First-principles data

LuPrSe₃ (space group Cmcm) by r²SCAN -> crystal density 6.94 g/cm³, energy above the convex hull of competing phases -4 meV/atom
Pd₂Zr (space group I4/mmm) by r2SCAN+rVV10 -> formation energy -0.78 eV atom⁻¹
Sc4Pd2In5 (space group Pbam), (210) surface by r²SCAN -> γ_surf 1.11 J m-2
Be₂Sc₃Si₄ (space group C2/m) by r²SCAN -> calculated electronic band gap 0.00 eV
cotunnite-type TiO₂ (space group Pnma), temperature: 300 by GGA-PBEsol -> lattice thermal conductivity κ_l parallel to c at room temperature from Boltzmann transport calculations with the PBEsol functional 4.72 W/(m·K) [measured: TiO2 (rutile, P42/mnm): thermal conductivity 12.6 W/(m K) (single crystal, along c, 313 K)]
SrVTeO6 (space group P312) by r²SCAN -> largest site-resolved magnetic moment 0.78 Bohr magnetons, magnetization 0.00 T, E(lowest non-FM order) − E(FM) -7 meV per magnetic atom
Zr₃YN₄ (011̄5) surface (space group R3̄m) by r²SCAN -> γ_surf 1.84 J m-2
Li₉NS₃ (space group Pm3̄m) by HSE06+D3 -> calculated E_g (direct) 3.49 eV, crystal density 1.91 g/cm³, energy above the convex hull of competing phases 0 meV/atom
InCdSbTe (space group R3m) by r2SCAN+rVV10 -> magnetic moment 0.00 Bohr magnetons per atom
BaMg2Ge2 (space group I4/mmm) by r²SCAN -> K_0 48 GPa
Ba₂H₂O (110) surface (space group Ibam) by r²SCAN -> γ_surf 0.30 J m-2
RhSc₃O (space group Cmcm) by r²SCAN (remark: without scattering by electrons; metallic, and in good metals electrons carry most of the heat; the lattice part leaves out scattering by electrons, so may be too high) -> a-axis lattice thermal conductivity at room temperature (r2SCAN, phonon BTE) 5.70 W/(m·K), b-axis κ_l at room temperature obtained by solving the BTE with the r²SCAN functional 2.90 W/(m·K), lattice thermal conductivity along the c axis at room temperature (BTE, r2SCAN) 4.11 W/(m·K), lattice contribution to the thermal conductivity at room temperature (directional average, single isotope per element, r2SCAN + BTE) 4.24 W/(m·K), maximum directional lattice thermal conductivity at room temperature from the Boltzmann transport equation with r2SCAN 5.70 W/(m·K)
cubic Dy₂O₃ by the Bethe-Salpeter equation (on r2SCAN's bands, from G0W0's gap) (remark: 4f levels left out) -> calculated first bright exciton energy (based on the G0W0 gap) 5.72 eV
HfLi₂O₃ (space group Cmmm) by HSE06, on the structure from r2SCAN, of the electrons alone, at long wavelengths -> birefringence Δn calculated with HSE06 0.227, refractive index n (HSE06) 1.839
CdPb₂TeO₆ (space group C2/c) by a fit to the RPA's screening (on r2SCAN's bands) -> screening wavenumber 1.37 Å⁻¹
Al₂SrSiO₃N₂ (space group P2₁2₁2₁) by r²SCAN -> modulus of rigidity 69 GPa, Young's modulus of elasticity 176 GPa
Sc2RuIr (space group Fm-3m), (311) surface by r²SCAN -> work function Φ 3.51 eV
La2I3Cl3 (space group Cm) by r²SCAN -> magnetic moment 0.00 Bohr magnetons per atom
In₅Se₈ (space group F4̄3m) by Meep, on r2SCAN+rVV10 -> polarization extinction ratio (PER) of the wire grid at 365 nm 13.2 dB, WGP transmission T (λ = 365 nm) 77 %
Mn₇SiO₁₂ (space group I4₁/acd) by r²SCAN -> V/N 10.4 A^3/atom [measured: volume 10.38 Å³/atom (diffraction)]
GaLa₃O₆ (space group Cmc2₁) by Boltzmann equation in r2SCAN -> r2SCAN BTE coherent share of κ_lat at room temperature 11.48 %, max/min LTC anisotropy at room temperature (DFT-r2SCAN + BTE) 1.64, lattice contribution to the thermal conductivity along the least conducting axis at room temperature, calculated by solving the BTE with the r²SCAN functional 2.54 W/(m·K), ⟨Γ/ω⟩ (phonon BTE, r2SCAN, 300 K) 2.57 %, mean phonon thermal conductivity at room temperature calculated with the r2SCAN functional 3.23 W/(m·K)
BiTiNbO6 (space group P1) by G0W0 from r2SCAN -> electron complexity factor (G0W0) 1, smallest principal electron effective mass (G₀W₀) 0.75 m0, G₀W₀ conduction-band effective mass in the heavy-mass direction 2.00 m0, assured electron complexity factor (G0W0) 1, assured G0W0 electron DOS effective mass 1.28 m0
Zr₃AsTe₃ (space group R3m) by r2SCAN+rVV10 -> K_0 48 GPa
MoNbC (space group Fdd2) by r2SCAN+rVV10 -> modulus of rigidity 145 GPa, Young's modulus of elasticity 371 GPa